r²SCAN+D4 run on 1T'-tantalum(IV) telluride in C2/m finished: shear modulus of elasticity = 24 GPa, Young's modulus = 59 GPa
r²SCAN run on ZrNi₂B₂ in I4/mmm finished: density = 7.43 g cm⁻³, E_compound − E_competing phases = 28 meV atom⁻¹, energy of cohesion = 6.12 eV atom⁻¹, total density of states (TDOS) at EF = 0.55 per eV per atom
r²SCAN run on europium(II) orthosilicate (Eu₂SiO₄) in P2₁/c finished: atomic volume = 13.8 Å3/atom; vs observed: Eu2SiO4 (Pnma): volume = 14.10 Å³/atom (diffraction)
r²SCAN run on Zr₂Ru in P4/mmm finished: atomic volume = 19.1 Å3/atom
r²SCAN run on Sc₂Ag₂Zn₁₅ in R-3m, neutral Va_Zn, zinc chemical potential at its upper limit finished: energy of formation = 0.75 eV
the study of adsorption in BEEF-vdW (on RPBE's structures) run on TaVN(001) surface in P4/nmm, slab: large finished: BEEF-vdW ensemble spread of the O* binding energy = 0.34 eV
DD-r²SCANH with spin-orbit coupling run on Ba₂Sc₂O₅ in Pbam finished: theoretical energy band gap = 5.06 eV
the study of adsorption in HSE06 (starting from r²SCAN's structures) run on SmNiSb₂(001) surface in P4/nmm (remark: on one of two sides that nearly tie) finished: adsorption energy E_ads of H at the HSE06 level = -0.06 eV, HSE06 adsorption energy of H relative to that of Cl = 2.23 eV
r²SCAN run on ZnSnSb2 in I-42d, (112) surface (remark: may be polar) finished: E_surf = 0.57 J m-2
r²SCAN run on Ti2FeSi2 in C2/m finished: net magnetic moment μ = 0.00 Bohr magnetons per atom
HSE run on Sr₆MgHf(BO₃)₆ in R-3 finished: theoretical smallest direct band-gap energy Eg,dir = 6.76 eV
G₀W₀@r²SCAN run on BaCa₂Cl₆ in P-31m finished: theoretical Eg^QP (G₀W₀) = 8.75 eV
r²SCAN run on Zr₂Zn₃Ga(100) surface in Fmmm finished: E_surf = 1.79 J m-2
HSE run on Tl₂Ti₄O₉ in C2/m finished: theoretical smallest direct band-gap energy Eg,dir = 4.12 eV, bandgap calculated with spin–orbit coupling (SOC) = 3.87 eV
r²SCAN+rVV10 run on CuAlTeS in Cc, (20-1) surface finished: E_surf = 0.60 J m-2
r²SCAN+rVV10 run on BiTa₂O₆F in Imma finished: atomic volume = 14.2 Å3/atom
r²SCAN run on Mo₅Be₂B₄ in Cmmm finished: shear modulus of elasticity = 209 GPa, Young's modulus = 505 GPa
PET-MAD, on structures that it relaxed and DFT didn't run on 4Hb-tantalum disulphide(0001) surface in P6₃/mmc (remark: on the second side of (0001), next to S) finished: dissociative adsorption barrier of gas-phase H₂ (MLIP, on MLIP-relaxed structures) = 1.34 eV, dissociation barrier of adsorbed H₂ (MLIP, on MLIP-relaxed structures) = 1.44 eV, transition-state energy for H₂ dissociation (MLIP energies and geometries) = 1.34 eV, co-adsorption energy of neighbouring H₂ fragments from a machine-learning interatomic potential at its own optimised geometries = -0.14 eV
r²SCAN run on Ag₃Sn₂Si₃P₆(110) surface in I-43m finished: E_surf = 0.99 J m-2
the study of doping limits (r²SCAN, against HSE06's band edges) run on Tl₃Al₁₃S₂₁ in Cm finished: n-type doping limit below the conduction band minimum = 1.20 eV, E_pin(p-type) − E_VBM = 0.43 eV
r²SCAN run on Hf₃Nb₂Ga₃ in P6₃/mcm finished: E_ads of CO (r2SCAN) = -3.084 eV
r²SCAN+rVV10 run on Ce2CoCuGe4 in Amm2, (113) surface finished: E_surf = 1.30 J m-2
r²SCAN+rVV10 run on Ba₃Sn₂(301) surface in P4/mbm finished: E_surf = 0.59 J m-2
r²SCAN, from the Fermi surface run on WIr₂ in Cmcm finished: direction-averaged plasma frequency = 4.36 eV
HSE06, as a correction to r²SCAN run on Pr2PdO4 in Cmce, (111) surface (remark: about 0.7 eV more on a face of like energy; 4f levels left out) finished: E_vac − E_VBM (HSE06) = 5.41 eV, EA (HSE06) = 3.97 eV
r²SCAN0 run on Sr4HfO6 in R-3c finished: atomic volume = 15.5 Å3/atom
r²SCAN run on CsKSnS₃ in C2/m finished: density = 3.18 g cm⁻³, E_compound − E_competing phases = -1 meV atom⁻¹, energy of cohesion = 3.38 eV atom⁻¹
HSE run on Ba3(BO3)As in P63/mmc, carriers: holes finished: mh* in the lightest direction (HSE06) = 0.26 m₀, maximum effective mass of holes over all directions with the HSE06 hybrid functional = 4.35 m₀, assured HSE06 hole DOS effective mass = 3.03 m₀, valence-band Nv*K* at the HSE06 level = 11.5, assured HSE06 complexity factor for holes = 9.5, smallest HSE06 direct gap between the top two valence bands near the band edge = 0.30 eV
r²SCAN+rVV10 run on In₂GeSe₄ in I222 finished: shear modulus of elasticity = 14 GPa, Young's modulus = 34 GPa
r²SCAN+rVV10 run on Cs2K2Au in P4/mmm finished: formation energy per atom = -0.09 eV atom⁻¹
r²SCAN run on Y₆Ir₅ in Immm finished: shear modulus of elasticity = 47 GPa, Young's modulus = 125 GPa
r²SCAN run on LiHf2Al3 in R-3m (remark: the magnetic order is undecided) finished: maximum local magnetic moment = 0.36 μB, net magnetization = 0.00 T, magnitude of the spin polarisation of the Fermi-level density of states = 0.00 %, energy gain of the FM state over the most stable alternative spin configuration = -1 meV per magnetic atom